Calculated properties

cubic intermetallic Co3In7 (No. 229); r²SCAN; shear modulus G 43 GPa; modulus of elasticity 109 GPa
tetragonal WReB2 (tungsten rhenium boride) (No. 109); r²SCAN; V/N 10.2 Å³ per atom
trigonal intermetallic FeZnGa (No. 164); r²SCAN; V/N 13.4 Å³ per atom
FeIr2Be (Fm-3m), (311) surface; r²SCAN; vacuum work function 4.50 eV
cubic MgSc2O4 (magnesium scandium oxide) (No. 227), (1 0 0) face; r²SCAN; specific surface energy 1.30 J m⁻²
orthorhombic Mg2MnRuN4 (magnesium manganese ruthenium nitride) (No. 20); r²SCAN; maximum local magnetic moment 2.59 μ_B; magnetization 0.00 T; spin polarization ratio at the Fermi energy (absolute value) 0.00 %; E(lowest non-FM order) − E(FM) -10.4 meV per magnetic atom
ZnSn2SiO5 (P1); r2SCAN+rVV10; total magnetic moment per atom 0.00 Bohr magnetons per atom
α-Be3N2; an optimally tuned hybrid; theoretical band gap 5.37 eV; vs measured: Be3N2 (Ia-3): band gap = 3.8 eV (film, ellipsometry)
orthorhombic Ti3O5 (titanium oxide) (No. 36); r2SCAN+U; energy of the lowest non-altermagnetic order relative to the lowest altermagnetic order -7.8 meV per magnetic atom
hexagonal VN (vanadium nitride) (No. 194); r²SCAN; V/N 8.4 Å³ per atom; vs measured: VN (Fm-3m): volume = 8.82 Å³/atom (293 K, diffraction)
Ag2GaBO4 (Cmc21); r²SCAN; theoretical smallest direct gap 1.15 eV
tetragonal Y4Fe3CoB4 (yttrium iron cobalt boride) (No. 115); r²SCAN (remark: the magnetic order is undecided); total magnetic moment per atom 0.36 Bohr magnetons per atom
orthorhombic BiIr2O7 (bismuth iridium oxide) (No. 29); r2SCAN+rVV10; mass per unit volume 10.14 g/cc; energy relative to competing phases 47 meV per atom; E_coh per atom 4.69 eV atom⁻¹; total DOS at the Fermi energy 0.44 per eV per atom
orthorhombic Ca2ZrS4 (calcium zirconium sulfide) (No. 65), substrate: SrTiO3(001); r2SCAN+rVV10; in-plane strain for the best simple epitaxial match to (001)-oriented SrTiO3 1.2 %; area of the smallest interface cell matching the SrTiO3(001) substrate to within 2% 61 Å²
MnZn2Ga2P4 (P3m1); r2SCAN+rVV10; enthalpy of formation -0.41 eV atom⁻¹
Fr4RaSr2CaBi4 (Pmn21); r2SCAN+rVV10; total magnetic moment per atom 0.00 Bohr magnetons per atom
monoclinic MnAlZrO5 (manganese aluminum zirconium oxide) (No. 14); r2SCAN+U; mass per unit volume 5.29 g/cc; energy relative to competing phases 81 meV per atom
CaNiSnN2 (C2/m); r²SCAN; mass per unit volume 6.14 g/cc; energy relative to competing phases 218 meV per atom; E_coh per atom 4.21 eV atom⁻¹; total DOS at the Fermi energy 0.09 per eV per atom
triclinic CoPd5Si2 (cobalt palladium silicide) (No. 2), (0 1 -1) face; r²SCAN; specific surface energy 1.51 J m⁻²
monoclinic Cr3O8 (chromium oxide) (No. 12); r2SCAN+U+rVV10; theoretical band gap 0.85 eV
tetragonal BaFe2O3 (barium iron oxide) (No. 141); HSE; total magnetic moment per atom 0.00 Bohr magnetons per atom
orthorhombic LaHfSbO5 (No. 20), spin-paired calculation; r2SCAN+rVV10; V/N 14.8 Å³ per atom
orthorhombic ZnBe2Se3 (zinc beryllium selenide) (No. 33); r2SCAN+rVV10; mass per unit volume 4.74 g/cc; energy relative to competing phases 16 meV per atom; E_coh per atom 3.82 eV atom⁻¹
monoclinic CaNiScO4 (calcium nickel scandium oxide) (No. 14); r2SCAN+U; enthalpy of formation -2.68 eV atom⁻¹